{"formula": "InAl3P4", "sg": "P-43m", "case": "(110) surface", "xc": "r²SCAN", "surface energy per unit area [J/m²]": 0.9}
{"formula": "(10-17)-oriented Ti3Os5Ge2 surface", "sg": "#166", "xc": "r2SCAN+rVV10", "surface energy per unit area [J/m²]": 3.1}
{"formula": "Zn3SeS2", "sg": "#44", "xc": "the study of doping limits (r2SCAN, against HSE06's band edges)", "p-type pinning energy relative to the VBM [eV]": -0.38, "EC − EF at the n-type doping limit [eV]": 0.05}
{"formula": "(111)-oriented Ba4InN2 surface", "sg": "#12", "xc": "r2SCAN+rVV10", "surface energy per unit area [J/m²]": 0.3}
{"formula": "Fe2Ga", "sg": "#164", "xc": "r²SCAN", "elastic shear modulus [GPa]": 70, "elastic modulus (E) [GPa]": 182}
{"formula": "NbO2", "sg": "#88", "xc": "G0W0 from r2SCAN (with r2SCAN's spin-orbit coupling added)", "calculated minimum direct band gap (G0W0+SOC) [eV]": 1.23, "calculated G0W0+SOC direct–fundamental gap difference [eV]": 0.24}
{"formula": "Cr3B2", "sg": "#65", "xc": "r²SCAN", "bulk modulus [GPa]": 212}
{"formula": "(0001)-oriented Li4Sc7Zr10N19 surface", "sg": "#156", "xc": "r²SCAN", "surface energy per unit area [J/m²]": 0.6}
{"formula": "InBrF2", "sg": "#74", "xc": "r2SCAN+rVV10", "mass density [g/cm³]": 5.40, "decomposition energy ΔEd (compound minus competing phases) [meV/atom]": 108, "cohesive energy (E_coh) [eV atom⁻¹]": 3.57}
{"formula": "ZnSiAs2", "sg": "#21", "xc": "r²SCAN", "net magnetization [Bohr magnetons per atom]": 0.0}
{"formula": "Y3SbO6", "sg": "#199", "xc": "HSE06", "calculated band gap [eV]": 3.5}
{"formula": "(001)-oriented LaNiIrGa2 surface", "sg": "#129", "xc": "r²SCAN", "remark": "on the La side of (001), C next to La, H to Ir and La", "ΔE‡_diss from CH4(g) (r²SCAN) [eV]": 0.57, "Ea(CH4* dissociation, r2SCAN) [eV]": 0.72, "TS energy for CH4 bond scission calculated with the r2SCAN meta-GGA [eV]": 0.57}
{"formula": "(0001)-oriented Y4Cu33 surface", "sg": "#164", "xc": "r²SCAN", "surface energy per unit area [J/m²]": 1.4}
{"formula": "Na4Ag4GaAl7O16", "sg": "#1", "xc": "HSE06", "calculated Eg (with SOC) [eV]": 3.15, "mass density [g/cm³]": 4.23, "decomposition energy ΔEd (compound minus competing phases) [meV/atom]": 22}
{"formula": "(101)-oriented BaSr2GeO5 surface", "sg": "#140", "xc": "r²SCAN", "surface energy per unit area [J/m²]": 0.9}
{"formula": "Hf3N4", "sg": "#13", "observed": "Hf3N4 (I-43d): volume = 10.75 Å³/atom (diffraction)", "xc": "r²SCAN", "volume [Å^3/atom]": 13}
{"formula": "CuBe3", "sg": "#160", "xc": "r²SCAN", "volume [Å^3/atom]": 9}
{"formula": "WSeS", "sg": "#7", "xc": "vdW-DF3-opt2", "interlayer sliding barrier [meV Å⁻²]": 1.82}
{"formula": "Ag3TaO4", "sg": "#15", "xc": "r²SCAN", "E_form [eV atom⁻¹]": -1.4}
{"formula": "AlSbO4", "sg": "#13", "xc": "r²SCAN", "elastic shear modulus [GPa]": 130, "elastic modulus (E) [GPa]": 327}
{"formula": "Rb2Co3Ni6In6Sn5", "sg": "R3m", "xc": "r2SCAN+rVV10", "remark": "the magnetic order is undecided", "largest atomic magnetic moment [μ_B]": 1.28, "saturation magnetization [T]": 0.09, "absolute value of the spin polarization at EF [%]": 17, "magnetic energy difference ΔE = E_other − EFM (lowest-energy other order) [meV per magnetic atom]": 0.0}
{"formula": "(11-23)-oriented Ta2MnAl3 surface", "sg": "#166", "xc": "r²SCAN", "E_vac − EF [eV]": 4.4}
{"formula": "Sm2O2(CO3)", "sg": "Pbcn", "xc": "r²SCAN", "elastic shear modulus [GPa]": 47, "elastic modulus (E) [GPa]": 122}
{"formula": "Os3Ir", "sg": "P63/mmc", "xc": "r²SCAN", "E_form [eV atom⁻¹]": 0.0}
{"formula": "(112)-oriented Ta4PtZn2 surface", "sg": "#65", "xc": "r²SCAN", "surface energy per unit area [J/m²]": 2.5}
{"formula": "OsRh15As8", "sg": "#111", "xc": "r²SCAN", "bulk modulus [GPa]": 213}
{"formula": "BaZn3(NH2)3ClF4", "sg": "#1", "xc": "the Bethe-Salpeter equation (on r2SCAN's bands)", "Eb^BSE (lowest singlet exciton) [eV]": 0.828, "splitting between the lowest singlet and the lowest bright exciton [meV]": 0.000, "energy spacing from the lowest singlet exciton (S1) to the first nondark one [meV]": 0.000, "first bright exciton's total oscillator strength [per nm³]": 0.63, "polarization-maximized oscillator strength of the lowest bright excitonic transition [per nm³]": 1.9, "E(S1) − E(T1) [meV]": 313.2}
{"formula": "Zn4Te3Se", "sg": "#215", "case": "Li_{Zn} defect", "xc": "the study of a defect (r2SCAN+rVV10, against HSE06's band edges)", "dopant E_form (mid-gap Fermi level) [eV]": 0.01}
{"formula": "ScTi4N4", "sg": "#13", "xc": "r²SCAN", "bulk modulus [GPa]": 220}
{"formula": "Pd6SiAs", "sg": "#26", "xc": "MS2", "E_form [eV atom⁻¹]": -0.5}
{"formula": "Sm2Ti2O7", "sg": "Fd-3m", "observed": "bulk modulus = 185.4 GPa (pyrochlore, single crystal, single-crystal high-pressure XRD)", "xc": "r²SCAN", "bulk modulus [GPa]": 202}
{"formula": "(10-10)-oriented Ti4TaO2 surface", "sg": "#194", "xc": "r²SCAN", "E_vac − EF [eV]": 3.8}